| formula | symmetry | case | method | remark | result | observed |
|---|---|---|---|---|---|---|
| C10H4As2S2 | P21/c | - | r2SCAN+D3(BJ) | doubtful | hole effective mass m_h* harmonically averaged over directions 4.446 m₀ | - |
| PdNb₈ | Fmmm | - | DFT (PBEsol) | - | frequency of the lowest Γ-point optical mode (negative values denote imaginary frequencies) 117.2 1/cm | - |
| AlGa₅P₂Sb₄ | C2 | ε_biax = -0.8% in the (001) plane | HSE06 hybrid DFT | - | theoretical minimum direct band gap 1.297 eV | - |
| Cd5SSeTe3 | R3m | - | Stillinger-Weber (force field) | - | elastic modulus C44 22.47 GPa; ν (Hill average) 0.282; polycrystalline longitudinal sound velocity 3.740 km s⁻¹; S-wave velocity of the polycrystalline material 2.059 km s⁻¹; elastic-constant Debye temperature T_D 218.2 K | - |
| Ir₇Cu | Fm3̄m | - | r2SCAN meta-GGA | - | average DOS within approximately ±0.2 eV of the Fermi level 1.280 states/eV per atom | - |
| Al₆PtCoRu₄ | P4/mmm | ε_biax = +1% in the (001) plane | r2SCAN meta-GGA | - | mean atomic volume 13.3 Å³ per atom | - |
| PtCo₄Ti₃ | R3̄m | - | DFT (PBEsol) | - | average DOS within approximately ±0.2 eV of the Fermi level 0.728 states/eV per atom; Voigt–Reuss–Hill shear modulus 67.14 GPa; E_Hill 182.8 GPa; elastic modulus C11 345.8 GPa; elastic modulus C12 185.4 GPa; elastic modulus C13 143.5 GPa | - |
| Cu₈Ir | I4/mmm | - | SevenNet-l3i5 (machine-learned potential) | without LO-TO splitting | top zone-centre optical mode 244 1/cm | - |
| P₄Te₃S₃ | Cm | using the As₄Te₃S₃ cell parameters | HSE06+D3(BJ) | doubtful: a control may not isolate what it is meant to, or may not be quite as described | theoretical minimum direct band gap 1.109 eV | - |
| HfCrPd6 | P4/mmm | - | MACE-MPA-0 (machine-learned potential) | - | ΔH_f -0.48 eV per atom | - |
| chalcopyrite AgAlS2 | I-42d | - | HSE06 hybrid DFT | - | mean atomic volume 21.4 Å³ per atom | volume 20.80 Å³/atom (diffraction) |
| CuKRb₂Cs₂Sb₂ | R3̄m | +2% (101̄0) biaxial strain, out-of-plane dimension fixed | r2SCAN meta-GGA | - | conduction-band effective mass 0.22 m₀ | - |
| CuCsF₆ | R3̄ | - | HSE06 hybrid DFT | doubtful | conduction-band effective mass 3.52 m₀ | - |
| In₂TeS | Ima2 | ε_biax = +1.2% in the (001) plane | DFT (PBEsol) | - | mean atomic volume 28.2 Å³ per atom | - |
| AlSc₃O₆ | R3 | P = 9 GPa | DFT (PBEsol) | - | mean atomic volume 10.3 Å³ per atom | - |
| TlAgSr₂ | P2₁/m | using the Sr₂AgAl cell parameters | r2SCAN meta-GGA | - | theoretical band gap E_g 0.00 eV | - |
| BaGa2Se4 | Cccm | - | r2SCAN meta-GGA | - | theoretical minimum direct band gap 2.370 eV | - |
| CaSrTe₄ | P4/nbm | - | BLYP+D3 | doubtful: it includes the strain energy of another functional's geometry | ΔH_f -1.19 eV per atom | - |
| CrMo2O8 | P-3m1 | - | rev-vdW-DF2 | - | ΔH_f -2.02 eV per atom | - |
| zinc peroxide (ZnO₂) | Pa3̄ | - | DD-PBE0 | - | theoretical band gap E_g 5.01 eV | ZnO2 (Pa-3): band gap 4.5 eV (nanostructure, optical measurement) |
| MoYN₃ | Ama2 | - | PET-OMAD-S (machine-learned potential) | - | frequency of the lowest Γ-point optical mode (negative values denote imaginary frequencies) 77.53 1/cm | - |
| Sn6Si3C | I-4m2 | at 4 GPa | DFT (PBEsol) | - | average DOS within approximately ±0.2 eV of the Fermi level 0.192 states/eV per atom | - |
| IrTiGe | P6̄m2 | - | MACE-MPA-0 (machine-learned potential) | - | elastic-constant Debye temperature T_D 327.6 K | IrTiGe (Pnma): Debye temperature 399 K (polycrystal, calorimetric, T^3 term of low-temperature specific heat) |
| Sr₅Ge₃O₈ | I4mm | - | SevenNet-0 (machine-learned potential) | - | frequency of the lowest Γ-point optical mode (negative values denote imaginary frequencies) -178.7 1/cm | - |